LiCuBeS2 (space group C2/m) by r2SCANh → calculated minimum direct band gap 2.66 eV, crystal density 3.22 g cm⁻³, energy relative to competing phases 138 meV per atom
thorium oxysulfide (space group P4/nmm) by HSE06 → calculated minimum direct band gap 2.00 eV, crystal density 8.80 g cm⁻³, energy relative to competing phases -99 meV per atom [measured: band gap 2.22 eV (single crystal, single-crystal optical absorption), density 8.78 g/cm³ (PbFCl type, X-ray density)]
OsTe2 (space group Pa-3) by HSE06 → calculated minimum direct band gap 0.55 eV
potassium metavanadate (space group C2/m) by HSE06 → calculated minimum direct band gap 4.69 eV [measured: KVO3 (Pbcm): band gap 3.1 eV (powder, 295 K, diffuse reflectance)]